optB88-vdW gives Hf₂N₂O [C2/m, no. 12] a theoretical E_gap of 1.98 eV.
HSEsol predicts that the (101̄0) facet of 2H-SiC (10.7 Å film, hydrogen-capped) has a theoretical E_gap of 3.65 eV. When bulk SiC (2H, P63mc) is measured, the band gap is 3.3 eV (298 K, indirect, approximate).
PBE predicts that a sheet of WS2 has a theoretical E_gap of 2.00 eV.
rSCAN gives an atomically thin sheet of 4H-SnS₂ [P6₃mc, no. 186] (2 layers) a theoretical E_gap of 1.85 eV. Measurements on bulk SnS2 (4-layer polytype, P63mc) find a band gap of 2.22 eV (optical absorption).
WC gives the (101̄1) facet of Mo₂N [R3̄m, no. 166] (9.8 Å film) a theoretical E_gap of 0.00 eV. When bulk Mo2N (phase not stated) is measured, the band gap is 0 eV (a metal, no gap).
HSE06@PBE gives baddeleyite (ZrO₂) a theoretical E_gap of 5.58 eV. Experiment gives it a band gap of 5.83 eV (monoclinic, direct).
HSE06@PBE gives an atomically thin sheet of WSSe [P3̄m1, no. 164] (3 layers) a theoretical E_gap of 1.37 eV. Experiment gives WSSe (P3m1) an optical gap of 1.89 eV (film, 1 layer, 4 K, reflectance contrast and photoluminescence).
PBEsol+D3(BJ) predicts that the (112̄0) facet of Cd₂AsCl [P3m1, no. 156] (6.7 Å film) has a theoretical E_gap of 1.00 eV.